Simulation summary

| crystal | symmetry | case | theory | result | experimental value |
|---|---|---|---|---|---|
| MgGeN$_2$ | No. 122 | - | HSE06 hybrid DFT | calculated widest gap near the Fermi level 3.960 eV; calculated gap between filled and empty levels 3.960 eV | MgGeN2 (Pna21): band gap 4.28 eV (film, optical transmittance) |
| Ir$_2$Pd$_3$(10$\bar{1}$1) surface | No. 166 | film thickness 9.4 Å | DFT (PBEsol) | surface energy 2.43 J/m² | - |